formula & space group & method & mean atomic volume [Å3/atom] & expt. \\
\hline
tetragonal YMn₄Al₈ & I4/mmm, tetragonal & DFT-r2SCAN & 15.5 & - \\
orthorhombic KSi$_3$As$_3$ & Pbam, no. 55 & DFT-r2SCAN & 25.6 & - \\
orthorhombic LaFeC$_2$ & Amm2, no. 38 & DFT-r2SCAN & 14.3 & - \\
aluminium nitride & - & DFT-r2SCAN & 10.4 & volume = 10.43 Å³/atom (diffraction) \\
trigonal SrBe$_2$P$_2$ & P$\bar{3}$m1, no. 164 & LAK & 17.7 & - \\
orthorhombic LaSiAs$_3$ & Pna2$_1$, no. 33 & DFT-r2SCAN & 24.4 & LaSiAs3 (Pbca): volume = 23.89 Å³/atom (diffraction) \\
orthorhombic YTe$_2$ & Immm, no. 71 & r2SCAN+rVV10 & 30.4 & - \\
ZrP2Se6 & P42/m & DFT-r2SCAN & 28.1 & - \\
CsHg8 & I4/mmm & DFT-r2SCAN & 31.9 & - \\
Bi2TiO5 & Cmc21 & DFT-r2SCAN & 15.5 & - \\
hexagonal Sc$_3$FeAl$_3$Ge$_2$ & P$\bar{6}$2m, no. 189 & DFT-r2SCAN & 17.0 & - \\
Hf8C3N4 & C2/m & DFT-r2SCAN & 12.7 & - \\
IrSbS & Pca21 & r2SCAN+rVV10 & 18.5 & volume = 18.23 Å³/atom (diffraction) \\
tetragonal Hf$_3$Te$_2$ & I4/mmm, no. 139 & r2SCAN+rVV10 & 24.8 & - \\
tetragonal La$_4$AsTe$_7$ & P$\bar{4}$m2, no. 115 & r2SCAN+rVV10 & 30.9 & - \\
Zr2Fe3Ge & P63/mmc & DFT-r2SCAN & 15.1 & - \\